First-principles data

With r2SCAN+rVV10, we obtain for potassium iodate in Cc, No. 9 a calculated band-gap energy of 3.21 eV. In experiments on KIO3 (P1), the optical gap is 4.02 eV (single crystal, 298 K, optical absorption edge).
With rev-vdW-DF2, we obtain for CsInTeCl6 in F-43m, No. 216 a net spin moment of 0.00 Bohr magnetons per atom.
With r2SCAN+rVV10, we obtain for Cs2AgLaCl6 in Fm-3m, No. 225 a mass density of 3.74 g/cm^3, an energy above the lowest-energy combination of other phases of 28 meV atom⁻¹ and an E_coh of 3.91 eV/atom.
Calculations on Rb3RhH6 in Fm-3m, No. 225 with r²SCAN yield a mean atomic volume of 16.4 Å³ per atom.
Calculations on ThCoBN in P4/nmm with PBEsol with the coupling to phonons yield a Sommerfeld coefficient of 4.53 mJ/(mol K²).
Calculations on RBBF in R32, No. 155 with r2SCAN+rVV10 yield a min ω_opt(Γ) of 78 1/cm and a maximum phonon frequency ω_max at Γ (with NAC) of 1400 1/cm.
With HSE, we obtain for Pb5Ta4O15 in P-3m1 an enthalpy of formation of -2.19 eV/atom.
With r²SCAN, we obtain for MoAl5 in C2/m, No. 12 an enthalpy of formation of -0.13 eV/atom.
With r2SCANh, we obtain for LiHCl2 in Pmn21, No. 31 a calculated minimum direct band gap of 7.52 eV and a mass density of 1.91 g/cm^3.
With r²SCAN, we obtain for Hg3Se in P4/mmm, No. 123 a mean atomic volume of 26.5 Å³ per atom.
With r²SCAN, we obtain for NaLiRe2N4 in P-3m1, No. 164 an enthalpy of formation of -0.56 eV/atom.
Calculations on Ca2PdTiO6 in P21/m, No. 11 with r²SCAN yield a mean atomic volume of 11.2 Å³ per atom.
Calculations on TlBaO3 in Imma, No. 74 with r2SCAN, for the best-conducting or the mean polarisation yield a lowest plasmon resonance energy (max-conductivity or avg. polarization) of 2.53 eV.
Calculations on Hg3SnF6 in P-1, No. 2 with r2SCAN+rVV10 with independent particles and HSE06's gap yield an ε∞ (IPA) of 4.52, a polarization-dependent absorption edge shift of 0.27 eV, a theoretical maximum solar cell efficiency for a film 500 nm thick of 5.2 % and an α(589 nm) of 0.00 per μm.
With r2SCAN+rVV10, we obtain for Li3AcBi2 in P-3m1, No. 164 a mean atomic volume of 25.7 Å³ per atom.
Calculations on CdHSI in Pmn21, No. 31 with rev-vdW-DF2 yield a net spin moment of 0.00 Bohr magnetons per atom.
Calculations on wurtzite boron arsenide with a fit to the RPA's screening (on r2SCAN's bands) yield an inverse screening length μ of 1.36 Å⁻¹.
Calculations on NbS2Br2 in P-1 with r2SCAN+rVV10 yield a mean atomic volume of 24.5 Å³ per atom.
Calculations on mercury tungstate in C2/c, No. 15 with r²SCAN yield a mean atomic volume of 13.7 Å³ per atom. When it is measured, the volume is 13.47 Å³/atom (295 K, diffraction).
Calculations on Na2Hg3PbBi4 in P4/mmm, No. 123 (wavelength: 633, thickness: 10) with PBEsol, from the optical spectrum yield a free-carrier plasma frequency ωp of 5.33 eV.
Calculations on LuScS2 in Pmmn, No. 59 with PBEsol with the coupling to phonons yield a Sommerfeld coefficient of 7.80 mJ/(mol K²).
Calculations on KSnP in P63mc with r2SCAN+rVV10 yield a mass density of 3.60 g/cm^3, an energy above the lowest-energy combination of other phases of -43 meV atom⁻¹ and an E_coh of 3.11 eV/atom.
With HSE, we obtain for potassium hexafluoroarsenate in R-3, No. 148 a calculated minimum direct band gap of 8.15 eV.
Calculations on BiGeTe3 in R3m, No. 160 (spin polarisation off) with optB86b-vdW yield an enthalpy of formation of -0.10 eV/atom.
With r²SCAN, we obtain for Li2Ru4RhIr in P3m1 a net spin moment of 0.00 Bohr magnetons per atom.
Calculations on Li5AsSe4Br2 in Amm2 with HSE yield a net spin moment of 0.00 Bohr magnetons per atom.
With r²SCAN, we obtain for SrLuScO4 in Cmc21, No. 36 a CBM effective mass of 0.75 m₀.
With r2SCAN, from the optical spectrum, we obtain for SrPd2Si2 in I4/mmm, No. 139 a free-carrier plasma frequency ωp of 5.40 eV.
Calculations on HgZnAs4 in F222, No. 22 with r2SCAN+rVV10 yield a mass density of 6.76 g/cm^3, an energy above the lowest-energy combination of other phases of 60 meV atom⁻¹ and an E_coh of 2.49 eV/atom.
With phonons alone in PBEsol, at 300 K, we obtain for Sc2TiSb3 in R-3m, No. 166 a 300 K mean free path of conduction electrons of 6.4 nm.
With r²SCAN, we obtain for Ra2LaI2Br5 in P21/m, No. 11 an electronic contribution to the dielectric constant of 3.88.
Calculations on Ti5Si3B in P63/mcm, No. 193 with r²SCAN yield a mean atomic volume of 13.9 Å³ per atom.